Computed values

1. La2Co4SbAs3 (Amm2): DFT-HSE06 (remark: doubtful: the cell isn't fully relaxed) theoretical band gap 0.00 eV
2. Nb4InZnC2 (#187): WC theoretical band gap 0.00 eV
3. In5PAs4 (#44): DFT-HSE06 theoretical band gap 0.55 eV
4. Al2O3 (R-3): evGW@r²SCAN theoretical band gap 9.67 eV; vs measured: Al2O3 (α (corundum), R-3c): band gap 9.0 eV (approximate value)
5. Bi2AsS (#166): DFT-HSE06 theoretical band gap 0.00 eV
6. In2Al4Sb3As3 (#156): DFT (LDA) theoretical band gap 0.00 eV
7. W4Ag (#139): DFT-HSE06 theoretical band gap 0.00 eV
8. SnSi6C (Pm), -1.5% biaxial strain in the (100) plane: DFT-PBEsol theoretical band gap 0.00 eV
9. Li2ClBr (#166): DSH theoretical band gap 7.71 eV
10. TaFeRh2 (#123): DFT-HSE06 theoretical band gap 0.00 eV
11. CuBi2VO6 (#12): HISS (remark: doubtful: a missing or small moment may come from starting with too little spin, or none) theoretical band gap 1.60 eV
12. KLiO (#64): Hartree-Fock theoretical band gap 11.40 eV
13. MgS2 (#166): DFT-HSE06 theoretical band gap 2.08 eV
14. aluminum trihydride (#71): HSE12s theoretical band gap 3.34 eV; vs measured: AlH3 (R-3c): optical gap 3.72 eV (powder, UV-vis diffuse reflectance absorption edge)
15. InAlS2 (#15), at the lattice parameters of InAlSe2: DFT-PBEsol theoretical band gap 0.74 eV
16. Cd2Hg3SSe4 (#160): Hartree-Fock+SOC theoretical band gap 5.90 eV
17. In2TeS (#31), uniaxially strained by +1% along [001]: DFT-HSE06 theoretical band gap 1.71 eV
18. InGaAs2 (#160): HSE03 theoretical band gap 0.34 eV; vs measured: Ga0.5In0.5As (alloy): band gap 0.8 eV (polycrystal, 100 K, direct, n = 5e16 to 2.5e18 cm-3, photoconductivity)
19. cubic indium mononitride, biaxial ε_∥ = +2.4%, (001) plane: DFT-HSE06 theoretical band gap 0.30 eV; vs measured: unstrained InN (zincblende, F-43m): band gap 0.61 eV (direct)
20. cubic double perovskite Sr2MnWO6 (Fm-3m): PBEsol+U+SOC theoretical band gap 1.10 eV
21. Mg2Pd3Ga (#164), at the lattice parameters of Mg2Pd3Sn: LDA (VWN) theoretical band gap 0.00 eV
22. In3AlGa2P5Bi (Cm): DFT-HSE06 theoretical band gap 0.56 eV
23. L13 Pt3Cu: HISS+SOC theoretical band gap 0.00 eV
24. 6H-carborundum, biaxially strained by +2.4% in the (0001) plane, cell otherwise fixed: GW (G0W0 from HSE06) theoretical band gap 3.04 eV; vs measured: unstrained SiC (6H, P63mc): band gap 2.86 eV (298 K, indirect)
25. D022 titanium trialuminide: r²SCAN-L theoretical band gap 0.00 eV; vs measured: TiAl3 (phase not stated): band gap 0 eV (metallic, no gap)
26. Sr2TeI2 (P-3m1), -1% biaxial strain in the (0001) plane: B1WC theoretical band gap 3.54 eV
27. La3AuGa2 (#123), biaxial ε_∥ = -2.25%, (001) plane: DFT-PBEsol theoretical band gap 0.00 eV
28. hexagonal-diamond germanium, biaxial ε_∥ = +2.4%, (0001) plane: DFT-HSE06 theoretical band gap 0.00 eV
29. HgZnSeS (#9), uniaxially strained by -2.4% along [010]: DFT (LDA) (remark: doubtful: the gap is so narrow that the bands may be crossed or inverted) theoretical band gap 0.12 eV
30. Mg2Nb2Se7 (C2/m): HISS+SOC theoretical band gap 1.04 eV
31. CdInBiSe (#160): SCAN theoretical band gap 0.00 eV
32. InGeSbS (#156): HSE06+D3(BJ) (remark: doubtful: the cell may not be fully relaxed) theoretical band gap 0.64 eV